First-principles data

compound, symmetry, functional, polycrystalline P-wave velocity [km s⁻¹], transverse acoustic velocity v_T in polycrystalline form [km s⁻¹], Debye temperature from elastic wave velocities [K], experiment
B1 yttrium nitride, -, SevenNet-l3i5 (machine-learned potential), 7.189, 4.298, 575.5, -
RuGe, "Pm3̄m, No. 221", PET-OMat-S (machine-learned potential), 5.298, 2.542, 353.2, -
C15 ZrFe₂, "Fd3̄m, No. 227", SevenNet-0 (machine-learned potential), 5.333, 2.645, 361.7, "longitudinal speed of sound 5.674 km/s (C15 Laves, polycrystal, 0.9% porosity, ultrasonic pulse-echo), transverse speed of sound 3142 m/s (C15 Laves, polycrystal, 0.9% porosity, ultrasonic pulse-echo), Debye temperature 432 K (polycrystal, from elastic constants, from sound velocities)"
zinc-blende SiGe, -, LDA, 6.402, 3.830, 457.8, -